hexagonal AlAgO2 (space group P63/mmc) by DFT-PBEsol -> unit cell dimension a 2.882 angstrom, unit-cell edge length c 12.18 angstrom, ρ 6.324 g/cm3, nearest-neighbor distance averaged over all atoms 1.962 angstrom [experimental value: a = 2.896, c = 12.219 Å (2H, single crystal, X-ray diffraction)]
tetragonal TaTi2ZrGe2 (space group P4mm) by PET-OMat-S (machine-learned potential) -> bulk modulus 141 GPa
tetra-auricupride (CuAu), [001] axis strained uniaxially by -2.4% by DFT-PBEsol -> frequency of the lowest Γ-point optical mode (negative values denote imaginary frequencies) 151.5 cm⁻¹
orthorhombic Sb2Se3 (space group Pnma) by SevenNet-0+D3(BJ) (machine-learned potential) -> volume per atom 26.1 Å3/atom [experimental value: volume 27.09 Å³/atom (diffraction)]
hexagonal CuAgSi (space group P-6m2) by r2SCAN+D3(BJ) -> N(E) within ~0.2 eV of E_F 0.275 states/eV per atom, mean Fermi speed 8.594 10⁵ m/s
monoclinic ordered In0.5Ga0.5Se0.75Te0.25 (space group Cm), biaxially strained by +1% in the (100) plane by optB86b-vdW -> calculated energy gap 0.26 eV
trigonal ordered Mg2Si0.5Ge0.5O4 (space group P3m1) by DFT-r2SCAN -> average ε_∞ 2.841, directionally averaged long-wavelength refractive index 1.686, Δn (n_e − n_o) 0.044
hexagonal Ti2Hf3Sc (space group P-62m) by rev-vdW-DF2 -> N(E) within ~0.2 eV of E_F 0.834 states/eV per atom
tetragonal WGeSi (space group I4mm) by DFT (LDA) -> N(E) within ~0.2 eV of E_F 0.156 states/eV per atom, mean Fermi speed 4.989 10⁵ m/s, modulus of rigidity (Hill average) 172.5 GPa, VRH-averaged elastic modulus E 410.5 GPa, C11 400.4 GPa, C12 141.2 GPa
cubic CuPd2Zn (space group Fm-3m) by AM05 -> N(E) within ~0.2 eV of E_F 0.171 states/eV per atom, mean Fermi speed 9.681 10⁵ m/s
Zn2ZrTi (space group P4mm), on the lattice of Mg2ZrTi by DFT-r2SCAN -> nearest-neighbor distance averaged over all atoms 2.987 angstrom, ⟨d_NN⟩ (Zn site, 12-fold coordination) 3.145 angstrom
tetragonal CuK4RbO2S (space group P4/mmm) by HISS+SOC (remark: without LO-TO splitting) -> maximum zone-center phonon frequency (no LO-TO splitting) 653 cm⁻¹
CaAuZn2Si (space group I4mm), -2.4% uniaxial strain along [100] by DFT-r2SCAN -> N(E) within ~0.2 eV of E_F 0.302 states/eV per atom, strain energy 4.291 meV atom⁻¹, uniaxial stress (+ tensile, − compressive) -2.761 GPa
orthorhombic Zn3SeTe2 (space group Pmm2) by DFT-PBEsol (remark: without LO-TO splitting) -> maximum zone-center phonon frequency (no LO-TO splitting) 217 cm⁻¹
orthorhombic NaKCs2OI2 (space group Immm) by r2SCAN+D3(BJ) -> average ε_∞ 3.030, directionally averaged long-wavelength refractive index 1.741
Mg5PdAl (space group P4/mmm) by DFT-HSE06 -> N(E) within ~0.2 eV of E_F 0.279 states/eV per atom
V4AuSiC2 (space group P-6m2) by DFT-HSE06 -> calculated energy gap 0.00 eV
FrYTe2 (space group P63/mmc) by DFT-PBEsol -> m_e* 0.44 m₀
orthorhombic AlCuNi (space group Cmcm), biaxially strained by +2.4% in the (010) plane by PET-OMat-S (machine-learned potential) (remark: without LO-TO splitting) -> maximum zone-center phonon frequency (no LO-TO splitting) 327 cm⁻¹
Co2HfSi2 (space group I4/mmm) by DFT-PBEsol (remark: without LO-TO splitting) -> maximum zone-center phonon frequency (no LO-TO splitting) 534 cm⁻¹
rhombohedral SnLa2Te (space group R-3m) by DFT-r2SCAN -> N(E) within ~0.2 eV of E_F 0.225 states/eV per atom, mean Fermi speed 3.554 10⁵ m/s
Cd6SeS3Te2 (space group C2) by DFT-HSE06 -> largest normal-mode wavenumber at the simulation cell's Brillouin-zone center 264.7 cm⁻¹, alloy formation enthalpy from the I-4m2 parent compounds Cd3Se2Te and Cd3S2Te 1.298 meV atom⁻¹
rhombohedral Sn3PtS8 (space group R-3m) by GAM -> formation energy -0.22 eV/atom
Ag2Al2SeS3 (space group C2) by mTASK (remark: doubtful) -> direction-averaged hole mass m_h (harmonic mean) 1.377 m₀
orthorhombic InCuAuPd (space group Pmmm) by PET-OMat-S (machine-learned potential) -> frequency of the lowest Γ-point optical mode (negative values denote imaginary frequencies) 67.73 cm⁻¹
monoclinic BiLaRbKSe4 (space group P2/m) by r2SCAN+SOC -> volume per atom 32.6 Å3/atom
monoclinic CdLiCsO2 (space group C2/m) by DFT-HSE06 -> ⟨d_NN⟩ (Li site, 4-fold coordination) 2.068 angstrom
tetragonal ZnLiPO4 (space group I-4), [100] axis strained uniaxially by +0.5% by DFT-PBEsol -> frequency of the lowest Γ-point optical mode (negative values denote imaginary frequencies) 166.2 cm⁻¹, average ε_∞ 2.748, directionally averaged long-wavelength refractive index 1.658
Al2PSb (space group Pmc21), +2.4% uniaxial strain along [001], other dimensions held by DFT-PBEsol -> calculated energy gap 0.78 eV
gamma-Ni2SiO4, biaxially strained by +1.6% in the (110) plane by rigid-ion Morse (force field) -> strain energy 5.676 meV atom⁻¹, average in-plane stress (tensile positive) 5.878 GPa
rhombohedral TiBaO3, biaxially strained by -1.6% in the (11-20) plane by DFT-r2SCAN (remark: without LO-TO splitting) -> maximum zone-center phonon frequency (no LO-TO splitting) 523 cm⁻¹ [experimental value: unstrained TiBaO3 (R3m): highest zone-centre phonon 522 cm⁻¹ (single crystal, Raman scattering)]
tetragonal Al3CuRu2W2 (space group P4mm) by LAK -> calculated energy gap 0.00 eV